Computed values

* MoReS2Te2 (Imm2, No. 44): LDA DOS near EF (about ±0.4 eV) 0.399 states/eV per atom
* WC-type niobium(III) nitride(11-20) slab (P-6m2, No. 187), d_slab = 7.4 Å: PBE workfunction 4.03 eV [observed: NbN (phase not stated): work function 3.92 eV]
* ZnO (F-43m), (110) surface, 8.1 Å film: MACE-MPA-0+D3(BJ) (machine-learned potential) γ_surf 1.27 J/m²
* diamond cubic elemental tin(1 1 1) slab, H-passivated thin film, t = 11.5 Å: PBE slab thickness between the outermost non-H nuclei 8.487 Å, smallest separation between two non-hydrogen atoms 2.863 Å
* CoPd(10-10) slab (P63/mmc, No. 194), d_slab = 9.2 Å: PBEsol DOS near EF (about ±0.2 eV) 1.176 states/eV per atom, spin polarization around the Fermi energy -75.14 %, largest on-site spin moment 1.959 μB
* As2Se3 (C2/m), sheet, 1 layer: rev-vdW-DF2 conduction band minimum below the vacuum level 4.46 eV
* indium monoarsenide, (110) film, thickness ≈ 9 Å: PBE0@PBE conduction band minimum below the vacuum level 3.53 eV
* FeCo3(1 1 1) slab (Pm-3m, No. 221), d_slab = 4.0 Å: PET-OMat-S (machine-learned potential) γ_surf 2.14 J/m²
* ordered W0.5Mo0.5(1 0 0) slab (Cmmm, No. 65), d_slab = 9.4 Å: PBEsol workfunction 4.13 eV
* InGaAl2O6 (R3, No. 146), neutral In on the Ga site (In_Ga), 40-atom supercell: PBE average outward displacement of the defect's nearest neighbors 0.109 Å, largest displacement magnitude among host-lattice atoms 0.142 Å
* Bi2Sb2S3Te3 (Cm, No. 8), sheet, layer count 1: HSE06@PBE conduction band minimum below the vacuum level 4.44 eV
* ordered CdSe0.5S0.5 (Cm, No. 8): PET-OMAD-S (machine-learned potential) E_form -0.60 eV/atom
* sodium zinc antimonide(1 0 0) slab (P4/nmm, No. 129), d_slab = 11.2 Å: PBE DOS near EF (about ±0.2 eV) 0.073 states/eV per atom
* ordered Zn0.25Cd0.75Se (P-43m, No. 215): WC (remark: doubtful: it includes the strain energy of another functional's geometry) E_form -0.58 eV/atom
* MoPt2Si3 (Pmc21, No. 26), Au atom occupying a Pt lattice site (Au_Pt) (5-fold site), 1 of 8 replaced: PBE DOS near EF (about ±0.4 eV) 0.242 states/eV per atom
* CdMg3SeTe3 (Pmm2, No. 25): LDA E_form -0.77 eV/atom
* CdZn2S3 (P3m1, No. 156), Cu atom occupying a Cd lattice site (Cu_Cd) (site 2 of 2), 1 of 6 replaced: PBEsol unit-cell parameter a 3.849 Å, cell parameter along the c axis 19.15 Å, average bond length at the dopant site (4 nearest neighbors) 2.259 Å, volume change per atom -2.122 %
* TaW6 (Fmmm), (010) surface, 11.2 Å film: r2SCAN workfunction 4.83 eV
* LaCrGe3 (P63/mmc): PBEsol DOS near EF (about ±0.4 eV) 0.401 states/eV per atom, spin polarization around the Fermi energy -14.07 %, largest on-site spin moment 1.365 μB [observed: ordered moment 1.4 μB (hexagonal perovskite, for Cr, 5 K, neutron powder diffraction)]
* PtSTe (P-3m1, No. 164), neutral Pt vacancy (V_Pt) (next to 6 Te), supercell size: 24 atoms, reference: pure elements: r2SCAN+D3(BJ) formation energy E_f 1.68 eV
* V2SnMoO8 (Immm): LAK magnetization M 0.33 μ_B/atom
* ferroelectric LiTaO3 (R3c), (11-20) surface, 10.3 Å film: WC (remark: doubtful: it includes the strain energy of another functional's geometry) γ_surf 1.44 J/m²
* GaB3Sb2P2 (Cmm2, No. 35): WC highest zone-center phonon frequency of the computed cell 632.6 cm⁻¹, E_mix (ref. GaB3P4 and GaB3Sb4, both P-43m) 99.25 meV per atom
* B2 ScAl (Pm-3m, No. 221), Pd atom occupying an Al lattice site (Pd_Al), 1 of 16 replaced: r2SCAN DOS near EF (about ±0.4 eV) 0.512 states/eV per atom
* orthorhombic calcium zirconium trioxide(1 0 0) slab, d_slab = 8.7 Å: LDA conduction band minimum below the vacuum level 2.46 eV
* elemental manganese(0 0 1) slab (P4132, No. 213), d_slab = 7.4 Å: LDA (remark: doubtful) workfunction 4.72 eV [observed: Mn (I-43m): work function 3.95 eV]
* barium tin tetrafluoride (P4/nmm, No. 129): MACE-MPA-0+D3(BJ) (machine-learned potential) V/N 17.7 Å^3/atom
* GeSnSTe (R3m, No. 160), P atom occupying a S lattice site (P_S), 1 of 7 replaced: LAK (remark: doubtful: it includes the strain energy of another functional's geometry) substitution energy 1.66 eV
* beta-anhydrous magnesium chloride (P-3m1, No. 164), sheet, 3-layer: PBE0@PBE ionization potential 9.48 eV
* Zr2AlN MAX phase: PBEsol DOS near EF (about ±0.4 eV) 0.376 states/eV per atom
* GaBP2 (P3m1), (11-20) surface, 5.2 Å film: optB88-vdW conduction band minimum below the vacuum level 5.22 eV
* ZrSiC2 (P3m1, No. 156): PBEsol E_form -0.04 eV/atom